{"compound": "CsCu2Cl3", "space_group": "Cmcm, #63", "method": "AM05", "remark": "doubtful: it relaxed to a cell whose proportions differ from the given one's by over 8%", "average volume per atom [Å³/atom]": 25.9, "measured": "volume 26.35 Å³/atom (diffraction)"}
{"compound": "rock-salt scandium mononitride", "method": "PET-OMAD-S (machine-learned potential)", "Voigt–Reuss–Hill shear modulus [GPa]": 162.2, "E_VRH [GPa]": 379.6, "elastic tensor component C11 [GPa]": 404.2, "elastic tensor component C12 [GPa]": 85.39, "elastic tensor component C44 [GPa]": 164.2, "polycrystalline Poisson's ratio ν (Hill average)": 0.170}
{"compound": "monoclinic GaAlO3", "space_group": "C2/m", "method": "HSE06@PBE", "calculated band gap Eg [eV]": 5.16, "measured": "GaAlO3 (alloy, R-3c): band gap 6.45 eV (film, XPS energy-loss onset)"}
{"compound": "NiAl3", "space_group": "R-3m", "method": "PBE", "density of states within about 0.2 eV of the Fermi energy [states/eV per atom]": 0.308, "mean Fermi velocity ⟨vF⟩ [10⁵ m/s]": 6.918}
{"compound": "Ag2CuSn", "space_group": "Pmm2, #25", "system": "[001] axis strained uniaxially by -0.5%", "method": "PBE", "density of states within about 0.2 eV of the Fermi energy [states/eV per atom]": 0.269}
{"compound": "GePSe3", "space_group": "P21/c, #14", "method": "PET-OMAD-S (machine-learned potential)", "bulk modulus B0 [GPa]": 25}
{"compound": "LuBi2", "space_group": "Cmce, #64", "method": "PBEsol", "calculated band gap Eg [eV]": 0.00}
{"compound": "Ba2OI2", "space_group": "Cmmm", "system": "-2% uniaxial strain along [010]", "method": "WC", "average volume per atom [Å³/atom]": 33.3}
{"compound": "Nb2Mo3Co2Si", "space_group": "Ibam, #72", "method": "PBE", "average volume per atom [Å³/atom]": 14.7}
{"compound": "WMo3Se8", "space_group": "Pmm2", "system": "-2.4% biaxial strain in the (010) plane", "method": "GFN1-xTB (tight binding)", "remark": "doubtful: it relaxed to a cell whose proportions differ from the given one's by over 8%", "average volume per atom [Å³/atom]": 18.9}
{"compound": "Hf3Al3C5", "space_group": "P63/mmc, #194", "method": "PBEsol", "average volume per atom [Å³/atom]": 11.8}
{"compound": "CuBiO3", "space_group": "R-3c, #167", "method": "SevenNet-0 (machine-learned potential)", "bulk modulus B0 [GPa]": 92}
{"compound": "Cr4GaInC2", "space_group": "P-6m2", "method": "PET-OMat-S (machine-learned potential)", "heat of formation [eV/atom]": -0.08}
{"compound": "aluminum antimonide", "space_group": "F-43m, #216", "system": "[001] axis strained uniaxially by +1.5%", "method": "GW (G0W0@PBE)", "calculated band gap Eg [eV]": 1.64, "measured": "unstrained AlSb (zincblende, F-43m): band gap 1.6 eV (0 K)"}
{"compound": "ZnSnO3", "space_group": "Cm", "method": "LDA+U", "calculated direct band gap [eV]": 0.750, "measured": "ZnSnO3 (R-3): band gap 3.7 eV (powder, optical absorption)"}
{"compound": "ordered Ge0.5Si0.5O2", "space_group": "C2221, #20", "method": "PBEsol", "average volume per atom [Å³/atom]": 14.6}